[DFT (PBEsol)] Sn3Si8C3 (Cm, #8), bismuth dopant on a tin site (Bi_Sn) (site 2 of 3), 1 in 9: lattice parameter a = 5.954 Å, b-axis length = 3.441 Å, c lattice constant = 24.71 Å, average nearest-neighbor distance at the doped site = 2.687 Å, relative change in volume per atom = 1.274 %
[HSE06 hybrid DFT] LiBC2O4F2 (Cmcm, #63), nitrogen dopant on an oxygen site (N_O) (site 1 of 2), 1 in 16: lattice parameter a = 6.437 Å, b-axis length = 12.18 Å, c lattice constant = 6.578 Å, average nearest-neighbor distance at the doped site = 1.250 Å, relative change in volume per atom = 6.770 %
[r2SCAN meta-GGA] A15 V3Pd, niobium dopant on a palladium site (Nb_Pd), 1 in 8: lattice parameter a = 4.796 Å, doped-site bond distance d_avg, averaged over the 12 nearest neighbours = 2.697 Å, relative change in volume per atom = 0.926 %
[r2SCAN meta-GGA] ZrGaSe (P4/nmm), S substituting for Se, 1 in 8: lattice parameter a = 3.671 Å, c lattice constant = 8.560 Å, doped-site bond distance d_avg, averaged over the 5 nearest neighbours = 2.757 Å, relative change in volume per atom = -0.874 %
[r2SCAN+D3(BJ)] zirconium pentatelluride (Cmcm, #63), phosphorus dopant on a tellurium site (P_Te) (next to 4 Te and 2 Zr), 1 in 30: lattice parameter a = 3.991 Å, b-axis length = 14.84 Å, c lattice constant = 13.55 Å, doped-site bond distance d_avg, averaged over the 6 nearest neighbours = 2.935 Å, relative change in volume per atom = -0.975 %
[HSE06 hybrid DFT] wolframite-type gallium tantalate: lattice parameter a = 4.596 Å, b-axis length = 5.572 Å, c lattice constant = 4.963 Å, conventional unit cell angle β = 90.40 ° [measured: a = 4.593, b = 5.569, c = 4.965 Å (298 K, synchrotron powder XRD, on the paper's own axes)]
[r2SCAN+D3(BJ)] TiZrTaSe6 (R3): lattice parameter a = 6.240 Å, c lattice constant = 18.46 Å, D_calc = 6.353 g cm⁻³, average nearest-neighbor distance = 2.587 Å, mean interlayer distance = 6.154 Å
[r2SCAN meta-GGA] InAl3N4 (R3m): lattice parameter a = 3.191 Å, c lattice constant = 31.68 Å
[r2SCAN+D3(BJ)] gallium selenide (P-6m2, #187): lattice parameter a = 3.754 Å, c lattice constant = 16.07 Å [measured: a = 3.743 Å (ε)]
[r2SCAN meta-GGA] InAl5Sb6 (P3m1, #156): lattice parameter a = 4.413 Å, c lattice constant = 21.61 Å
[r2SCAN meta-GGA] SrNi11AuB6 (Cm, #8): lattice parameter a = 7.444 Å, b-axis length = 9.745 Å, c lattice constant = 6.047 Å
[r2SCAN meta-GGA] Fe6AlGe (P-6m2): lattice parameter a = 5.170 Å, c lattice constant = 4.229 Å
[r2SCAN meta-GGA] Ba2CoZnN (P4/mmm, #123), magnesium dopant on a cobalt site (Mg_Co), 1 in 6: lattice parameter a = 5.802 Å, c lattice constant = 3.628 Å, doped-site bond distance d_avg, averaged over the 2 nearest neighbours = 2.090 Å, relative change in volume per atom = 3.221 %
[r2SCAN+D3(BJ)] ZrVS2Se2 (P-3m1, #164), phosphorus dopant on a sulfur site (P_S), 1 in 8 (remark: doubtful: the cells may differ in a second way, such as a distortion that only some of them made, so their differences needn't come from the stated change): lattice parameter a = 3.588 Å, c lattice constant = 11.50 Å, relative change in volume per atom = -1.091 %
[r2SCAN meta-GGA] Sn2Si7C (R3m, #160), oxygen dopant on a carbon site (O_C), 1 in 4: lattice parameter a = 3.886 Å, c lattice constant = 47.57 Å, average nearest-neighbor distance at the doped site = 1.704 Å, relative change in volume per atom = 0.786 %
[r2SCAN meta-GGA] PtAu11Sn12Sb12 (R3, #146): lattice parameter a = 13.68 Å, c lattice constant = 16.87 Å
[r2SCAN meta-GGA] potassium hexabromoosmate (Fm-3m, #225): lattice parameter a = 10.35 Å [measured: a = 10.32 Å (K2PtCl6 type (J1_1))]
[r2SCAN meta-GGA] WAl4 (P1), Fe substituting for Al (site 5 of 7), 1 in 24: lattice parameter a = 5.171 Å, b-axis length = 5.228 Å, c lattice constant = 9.163 Å, doped-site bond distance d_avg, averaged over the 13 nearest neighbours = 2.849 Å, relative change in volume per atom = -1.188 %
[r2SCAN meta-GGA] Ru4RhAl5 (P4/mmm, #123): lattice parameter a = 2.980 Å, c lattice constant = 14.91 Å
[r2SCAN meta-GGA] MgW4Ir5 (P4/mmm), Cr substituting for W (site 1 of 2), 1 in 16: lattice parameter a = 2.789 Å, c lattice constant = 19.08 Å, doped-site bond distance d_avg, averaged over the 12 nearest neighbours = 2.722 Å, relative change in volume per atom = -0.447 %
[r2SCAN meta-GGA] BaCu4P2 (R-3m, #166): lattice parameter a = 4.059 Å, c lattice constant = 24.44 Å, D_calc = 6.479 g cm⁻³, average nearest-neighbor distance = 2.475 Å, separation of the closest pair of atoms = 2.334 Å
[r2SCAN+D3(BJ)] ordered WVS2.5Te1.5 (P3m1, #156): lattice parameter a = 3.309 Å, c lattice constant = 25.81 Å
[HSE06 hybrid DFT] Zr2TiSiO8 (Cmm2), Nb substituting for Zr (site 1 of 2), 1 in 8: lattice parameter a = 6.472 Å, b-axis length = 6.549 Å, c lattice constant = 6.074 Å, doped-site bond distance d_avg, averaged over the 6 nearest neighbours = 1.999 Å, relative change in volume per atom = -0.574 %
[r2SCAN meta-GGA] zincblende indium antimonide (F-43m, #216), ruthenium dopant on an indium site (Ru_In), 1 in 16: lattice parameter a = 6.513 Å, doped-site bond distance d_avg, averaged over the 4 nearest neighbours = 2.565 Å, relative change in volume per atom = -2.018 %